Ba(NO3)Cl (Pnma): calculated and measured properties

### Density
| source | value | notes |
|---|---|---|
| experiment | 4.64 g/cm³ | X-ray density, X-ray diffraction |
| r2SCAN+rVV10 | 4.07 g/cm³ | calculated |
| r2SCAN meta-GGA | 3.94 g/cm³ | calculated |

### Volume
| source | value | notes |
|---|---|---|
| experiment | 16.41 Å³/atom | 302 K, diffraction |
| r2SCAN meta-GGA | 16.49 Å³/atom | calculated |
| r2SCAN+rVV10 | 15.98 Å³/atom | calculated |